[r²SCAN] MgPbSe2 [#160], Al_Mg, 1 of 7 replaced: cell parameter a = 3.985 Å, unit-cell edge length c = 21.49 Å, average distance from the dopant site to its 6 nearest neighbors = 2.629 Å, lattice volume change on a per-atom basis = -1.302 %
[HSE06] Mo2Se3Te [#160], V_Se^0 (site 1 of 3), 24 atoms/cell: calculated maximum bandgap in the neighbourhood of the Fermi energy = 0.428 eV, calculated energy gap between occupied and unoccupied states = 0.428 eV [lab value: Mo2Se3Te (alloy, P63/mmc): optical gap 1.42 eV (1 layer, photoluminescence peak)]
[r²SCAN] Pd9Cu2Bi [#123], V_Pd^0 (site 2 of 4), relative to the pure elements, supercell of 24 atoms: defect formation enthalpy ΔHf = 1.18 eV
[r²SCAN] TlCNS [Pbcm], (010) surface, 16.7 Å film: valence band maximum below the vacuum level = 5.87 eV
[r²SCAN] M'-lutetium orthotantalate, V_Ta^0, 24 atoms/cell: average outward movement of the atoms coordinating the defect site = 0.157 Å, maximum change in position of a host atom = 0.225 Å
[LDA] Y3NiIn3Si2 [P31m]: D(E) averaged from about 0.4 eV below to about 0.4 eV above EF = 0.485 states/eV per atom
[PBEsol] Y2Sc2Ge2N [#139]: softest optical mode frequency at q = 0 (negative if unstable) = 105.8 cm-1
[r²SCAN] Zn4S3Se [#8], I_S (site 1 of 6), 1 of 12 replaced: substitutional energy = 2.75 eV
[vdW-DF-cx] C-type lutetium disilicate, Hf_Lu, 1 of 6 replaced (remark: doubtful: it includes the strain energy of another functional's geometry): substitutional energy = 2.61 eV
[r²SCAN] CdGePAs [#9], Si_P, 1 of 8 replaced: substitutional energy = 1.50 eV
[TM] Ba2Sr4Bi3O2 [I4/mmm], (101) surface, 9.9 Å film (remark: doubtful: it includes the strain energy of another functional's geometry): surface formation energy = 0.61 J m-2
[PET-OMat-S+D3(BJ) (machine-learned potential)] Hf2Zr2SnS10 [C2/m]: softest optical mode frequency at q = 0 (negative if unstable) = 36.64 cm-1
[r²SCAN] Y8Sn5Bi [#82], Bi_Y^0 (site 1 of 2), relative to the pure elements, supercell of 28 atoms: defect formation enthalpy ΔHf = 1.84 eV
[r2SCAN50] ilmenite-type ZnTiO3 [R-3], V substituting for Zn, 25% V: calculated energy gap between occupied and unoccupied states = 5.764 eV, net spin magnetisation per cell = 3 μ_B, largest single-site spin moment (m_max) = 2.448 μ_B
[mTASK] GaAl2BN4 [#82], (100) face, 8.5 Å thick film (remark: doubtful: a missing or small moment may come from starting with too little spin, or none): electron affinity (EA) = 5.45 eV
[r2SCAN-L] Nb4AuSiC2 [#187], Si_C^0, 32 atoms/cell: D(E) averaged from about 0.4 eV below to about 0.4 eV above EF = 0.527 states/eV per atom
[r²SCAN] Cu2CdPbTe4 [Fmm2]: D(E) averaged from about 0.4 eV below to about 0.4 eV above EF = 0.310 states/eV per atom
[PET-OMat-S (machine-learned potential)] TlAsTe2 [#160]: c44 = 16.78 GPa, ν_VRH = 0.304, aggregate compressional wave velocity VP = 2.683 km s⁻¹, vt (polycrystal) = 1.423 km s⁻¹, Debye characteristic temperature from elastic data = 150.0 K
[sX-LDA] BaAg2HfSe4 [#23], (001) face, 12.8 Å thick film: calculated direct gap Eg,dir = 1.896 eV
[HSE06] tetragonal lanthanum orthovanadate: calculated maximum bandgap in the neighbourhood of the Fermi energy = 4.547 eV, calculated energy gap between occupied and unoccupied states = 4.547 eV [lab value: LaVO4 (monoclinic monazite, P21/c): band gap 3.4 eV (powder, 300 K, diffuse reflectance)]
[BEEF-vdW] LaPtAlSi2 [#107], (100) face, 10.9 Å thick film (remark: doubtful: it includes the strain energy of another functional's geometry): surface formation energy = 1.06 J m-2
[MACE-MPA-0 (machine-learned potential)] Mg2Pd3Zn4 [#12], (001) face, 15.0 Å thick film: surface formation energy = 1.24 J m-2
[HSE06] KBaBi, (11-20) film, about 12 Å thick: calculated energy gap = 0.23 eV
[r²SCAN] Sr2Zn5Sn3 [#35], Ba_Sr (next to 4 Sn and 12 Zn), 1 of 6 replaced: substitutional energy = -0.05 eV
[PBEsol] K2O6ICl [#6] (remark: doubtful): average distance from I to its 3 nearest neighbors = 1.820 Å
[r²SCAN] PdTaF6, O_F (site 1 of 2) in a sheet, 1 of 24 replaced: substitutional energy = 1.01 eV
[r²SCAN] Tl2TcFCl5 [#107]: average volume per atom = 25.2 Å³ per atom
[PET-OMat-S (machine-learned potential)] CdPbS2 [#12]: bulk modulus B = 58 GPa
[vdW-DF-cx] LaNi2SnP [#129]: calculated energy gap = 0.00 eV
[r2SCAN+D3(BJ)] TaW4S8Se2 [Cm], sheet, 2 layers: calculated energy gap = 0.00 eV
[PBEsol] La2Pt2Si3Ge [#38]: average volume per atom = 19.5 Å³ per atom
[HSE06] InAl2P2Sb [#44], (100) face, 12.3 Å thick film: electron affinity (EA) = 4.08 eV